{"compound": "C10H6S2", "space_group": "P-1", "system": "at 0.5 GPa", "method": "r2SCAN+D3(BJ)", "electron effective mass m* [m₀]": 1.38}
{"compound": "cesium copper phosphide CsCu2P", "space_group": "No. 141", "method": "DFT-PBEsol", "volume [Å^3/atom]": 29.4}
{"compound": "C4H12F4O2Se2Sn2", "space_group": "P-1", "system": "at 1.5 GPa", "method": "rVV10", "remark": "without LO-TO splitting", "ω_max(Γ) [1/cm]": 3101}
{"compound": "Cd2Zn3Se3Te2", "space_group": "Cm", "system": "on the lattice of Mg2Zn3Se3Te2", "method": "DFT-r2SCAN", "electron effective mass m* [m₀]": 0.11}
{"compound": "copper molybdenum oxide Cu6MoO8", "space_group": "No. 200", "method": "SevenNet-0 (machine-learned potential)", "remark": "without LO-TO splitting", "ω_max(Γ) [1/cm]": 456}
{"compound": "SiO2", "space_group": "No. 5", "experiment": "SiO2 (P42/mnm): optical gap = 8.75 eV (single crystal, 290 K, optical absorption threshold)", "method": "HSE06@PBE", "calculated lowest direct band-gap energy E_dir [eV]": 7.488}
{"compound": "GeSb4S7", "space_group": "No. 164", "system": "+1.5% (0001) biaxial strain, out-of-plane dimension fixed", "method": "r2SCAN0", "calculated E_gap [eV]": 1.56}
{"compound": "K2CO3", "space_group": "No. 11", "experiment": "K2CO3 (P21/c): density = 2.43 g/cm³ (298 K)", "method": "DFT-PBEsol", "ρ [g/cm3]": 2.323, "average nearest-neighbor distance ⟨d_NN⟩ [angstrom]": 1.743, "unit cell dimension a [angstrom]": 3.688, "b-axis length [angstrom]": 10.59, "lattice parameter c [angstrom]": 5.063, "interaxial angle β in the conventional cell [°]": 92.54}
{"compound": "ordered InAs0.875Sb0.125", "space_group": "No. 115", "system": "+2.4% biaxial strain parallel to (001)", "method": "DFT-HSE06", "remark": "doubtful: the k-mesh, or the interpolation on it, may be too coarse", "energy relative to the unstrained structure [meV per atom]": 9.603, "mean in-plane stress σ_∥ (positive = tensile) [GPa]": 1.701}
{"compound": "intermetallic RuMo5Cu2", "space_group": "No. 187", "method": "DFT (LDA)", "density of states within about 0.2 eV of the Fermi energy [states/eV per atom]": 1.107}
{"compound": "Ba4PtOI2", "space_group": "No. 10", "method": "MACE-MPA-0 (machine-learned potential)", "volume [Å^3/atom]": 36.0}
{"compound": "manganese iron rhodium germanide MnFeRhGe", "space_group": "No. 216", "method": "DFT-r2SCAN", "magnetic moment [Bohr magnetons per atom]": 1.05}